Simulation summary

- Ti3Mo3RhCu (space group R3): DFT (r2SCAN) enthalpy of formation -0.2 eV/atom
- Ni5Ge (space group Cmmm): SevenNet-l3i5 (machine-learned potential) mean atomic volume 11 Å^3/atom
- NiAs-type BiRh (space group P6_3/mmc): WC (remark: without LO-TO splitting) highest phonon wavenumber at q = 0 (without LO–TO splitting) 198 cm-1
- Y3Lu3Al2O2 (space group Fmmm): hybrid DFT (HSE06) enthalpy of formation -1.4 eV/atom
- tetragonal rutile VO2, with the lattice vectors of CrO2: DFT (r2SCAN) D(E) averaged from about 0.2 eV below to about 0.2 eV above E_F 0.481 states/eV per atom, spin polarization near E_F 100 %, maximum atom-resolved spin moment 0.945 μB
- AlCu (space group P6/mmm), +2.4% uniaxial strain along [1-100]: DFT (PBEsol) mean atomic volume 15 Å^3/atom; vs measured: unstrained AlCu (C2/m): volume = 14.03 Å³/atom (diffraction)
- AgCd3Nb5Ta (space group Amm2): PET-MAD-S 1.6 (machine-learned potential) enthalpy of formation 0.1 eV/atom
- AlInO3 (space group R3c): DFT (PBEsol) (remark: doubtful: two programs disagree under PBEsol) optical birefringence (extraordinary minus ordinary) -0.066
- In2SbTe (space group P4/mmm): hybrid DFT (HSE06) D(E) averaged from about 0.2 eV below to about 0.2 eV above E_F 0.260 states/eV per atom, mean Fermi velocity ⟨v_F⟩ 11.92 10⁵ m/s
- ZnCdMg2Se4 (space group Amm2): DFT-LDA theoretical smallest valence-to-conduction band gap at the same k-point 1.450 eV
- Ga5P2Sb3 (space group I-4m2): DFT (PBEsol) minimum optical phonon frequency ω_min at the Γ point (imaginary modes negative) 44.64 cm-1
- Al5AgNbTi (space group P4/mmm): DFT (r2SCAN) mean atomic volume 16 Å^3/atom